Q: What does PBE give for SiO2 (C2/c) (+0.8% biaxial strain in the (010) plane)?
A: The volume per atom is 16 Å³ per atom.
As measured, unstrained SiO2 (C2/c) has a volume of 17.22 Å³/atom (diffraction).

Task: estimate the PET-OMAD-S (machine-learned potential) result for ZrNb7N8 (C2/m) (+2% biaxial strain in the (010) plane).
Answer: strain-induced change in total energy 11.63 meV atom⁻¹ and half-trace of the in-plane stress tensor (compression negative) 8.124 GPa

Task: estimate the LDA result for tetragonal germanium disulfide (No. 122).
Answer: theoretical minimum direct energy gap 2.456 eV

Q: What does SCAN give for TiSiC2 (No. 186) (remark: doubtful)?
A: The directional harmonic mean hole mass ⟨1/m_h*⟩⁻¹ is 1.540 mₑ.

Task: estimate the PBEsol result for CsCl-type RuSi (Pm-3m) (+1.2% shear strain between [001] and [110]) (remark: doubtful).
Answer: D(E) averaged from about 0.2 eV below to about 0.2 eV above E_F 0.124 states/eV per atom

Task: estimate the LDA result for VPtSe4 (No. 164).
Answer: D(E) averaged from about 0.2 eV below to about 0.2 eV above E_F 0.449 states/eV per atom, electron spin polarization in an energy window around E_F 71.74 % and maximum local spin moment 1.212 Bohr magnetons

Task: estimate the MACE-MPA-0 (machine-learned potential) result for cubic perovskite CaNbO3 (Pm-3m).
Answer: volume per atom 13 Å³ per atom

Task: estimate the r2SCAN result for ScYO3 (No. 161) (uniaxially strained by -2.25% along [0001]).
Answer: directional harmonic mean hole mass ⟨1/m_h*⟩⁻¹ 1.399 mₑ, strain-induced change in total energy 3.368 meV atom⁻¹ and uniaxial stress (tension positive) -3.435 GPa

Q: What does GW (G0W0 from PBE) give for Li2SiO3 (lithium metasilicate) (No. 36) (-3.6% (001) biaxial strain)?
A: The theoretical minimum direct energy gap is 8.800 eV.

Q: What does CHGNet 0.3.0 (machine-learned potential) give for monoclinic aluminum niobate (No. 12) (uniaxially strained by +0.5% along [001])?
A: The volume per atom is 12 Å³ per atom.

Q: What does MACE-MPA-0 (machine-learned potential) give for Sr3VMoO7 (I4mm)?
A: The volume per atom is 14 Å³ per atom.

Q: What does r2SCAN give for SnGe2Se3 (C2/m) (at 1.5 GPa)?
A: The theoretical bandgap energy is 0.0 eV.

Q: What does PET-OMAD-S (machine-learned potential) give for Sn5Sb (No. 8)?
A: The volume per atom is 27 Å³ per atom.

Q: What does r²SCAN+rVV10 give for Ta2O5 (tantalum pentoxide) (No. 65)?
A: The theoretical bandgap energy is 2.6 eV.
Experimentally, Ta2O5 (phase not stated) has a band gap of 4.0 eV (approximate).

Task: estimate the r2SCAN result for Sr2TiSnO6 (No. 225).
Answer: theoretical minimum direct energy gap 3.655 eV

Q: What does PBEsol give for ZrO2 (zirconia) (No. 152)?
A: The volume per atom is 25 Å³ per atom.
As measured, ZrO2 (P21/c) has a volume of 11.88 Å³/atom (diffraction).

Q: What does PBEsol give for Fe5Pt2Ni3 (No. 123) (+0.5% (001) biaxial strain)?
A: The unit cell dimension a is 2.605 Å, the lattice parameter c is 17.64 Å, the calculated density is 11.73 g/cc, the mean NN distance is 2.519 Å, the minimum distance from Pt to its nearest neighbors is 2.605 Å and the longest center-to-vertex distance in the Pt coordination polyhedron is 2.656 Å.

Task: estimate the PBE result for Mg7IrCo4 (No. 8).
Answer: magnetic moment 0.0 μB/atom

Q: What does LDA give for InGa3O6 (No. 146) (-1.5% (0001) biaxial strain) (remark: doubtful)?
A: The directional harmonic mean hole mass ⟨1/m_h*⟩⁻¹ is 1.377 mₑ.

Q: What does PET-OMat-S (machine-learned potential) give for V2WHfN4 (No. 156)?
A: The volume per atom is 10 Å³ per atom.

Task: estimate the r2SCAN result for WRe3Se5Te3 (No. 156).
Answer: magnetic moment 0.2 μB/atom

Q: What does LDA give for YHfC2 (No. 166)?
A: The E_form is -0.5 eV/atom.

Q: What does PBEsol give for BaSrTi2O6 (BST50) (No. 38) (-1% (010) biaxial strain)?
A: The average electron effective mass is 0.60 mₑ.

Task: estimate the PBEsol+D3 result for InAlNSb (No. 156).
Answer: D(E) averaged from about 0.2 eV below to about 0.2 eV above E_F 0.237 states/eV per atom